Benchmark for thenardite (Na2SO4) (Fddd)

### Bulk modulus
| source | value | notes |
|---|---|---|
| r2SCAN | 48 GPa | calculated |
| measured | 43.4 GPa | thenardite, single crystal, 298 K, adiabatic |

### Shear modulus
| source | value | notes |
|---|---|---|
| r2SCAN | 25 GPa | calculated |
| measured | 22.3 GPa | thenardite, single crystal, 298 K, isotropic aggregate value |

### Highest zone-center phonon (calculated without LO-TO splitting)
| source | value | notes |
|---|---|---|
| r2SCAN | 1150 cm⁻¹ | calculated |
| PBE+D3(BJ) | 1092 cm⁻¹ | calculated |
| r2SCAN+rVV10 | 1153 cm⁻¹ | calculated |
| PBEsol | 1101 cm⁻¹ | calculated |
| measured | 1154 cm⁻¹ | thenardite, Raman spectroscopy |

### Density
| source | value | notes |
|---|---|---|
| r2SCAN | 2.7 g/cm³ | calculated |
| PBE | 2.553 g/cm³ | calculated |
| LDA | 2.836 g/cm³ | calculated |
| PBEsol | 2.655 g/cm³ | calculated |
| r2SCAN+rVV10 | 2.75 g/cm³ | calculated |
| PBE+D3(BJ) | 2.686 g/cm³ | calculated |
| measured | 2700 kg/m³, or 2.7 g/cm³ | 323 to 373 K |
| measured | 2.698 g/cm³ | given as specific gravity |

### Formation energy
| source | value | notes |
|---|---|---|
| PBE | -1.796 eV/atom | calculated |
| r2SCAN+D4 | -2.015 eV/atom | calculated |
| RPBE | -1.666 eV/atom | calculated |
| HSEsol | -1.957 eV/atom | calculated |
| revPBE | -1.672 eV/atom | calculated |
| PBE0 | -1.889 eV/atom | calculated |
| HSE06+D3 | -1.974 eV/atom | calculated |
| HSE06 | -1.882 eV/atom | calculated |
| SevenNet-l3i5 (machine-learned potential) | -1.82 eV/atom | calculated |
| LDA | -2.134 eV/atom | calculated |
| r2SCAN+D3 | -2.012 eV/atom | calculated |
| r2SCAN+rVV10 | -2.009 eV/atom | calculated |
| PBEsol | -1.887 eV/atom | calculated |
| r2SCAN | -1.969 eV/atom | calculated |
| measured | -1387.1 kJ/mol, or -2.0537 eV/atom | formation enthalpy, orthorhombic, 298 K |
| measured | -1391 kJ/mol, or -2.06 eV/atom | formation enthalpy, 298 K |
| measured | -1384.5 kJ/mol, or -2.0499 eV/atom | formation enthalpy, 298 K |

### Static dielectric constant
| source | value | notes |
|---|---|---|
| PBE+D3 | 5.49 | calculated |
| BLYP | 6.35 | calculated |
| PBE0 | 5.76 | calculated |
| LDA | 5.31 | calculated |
| r2SCAN+D4 | 5.18 | calculated |
| r2SCANh | 5.25 | calculated |
| revPBE+D3 | 5.4 | calculated |
| r2SCAN+rVV10 | 5.09 | calculated |
| PBE | 5.988 | calculated |
| r2SCAN0 | 5.21 | calculated |
| HSE06 | 5.77 | calculated |
| PBEsol | 5.849 | calculated |
| HSEsol | 5.58 | calculated |
| r2SCAN | 5.3 | calculated |
| measured | 7.9 | 298 K |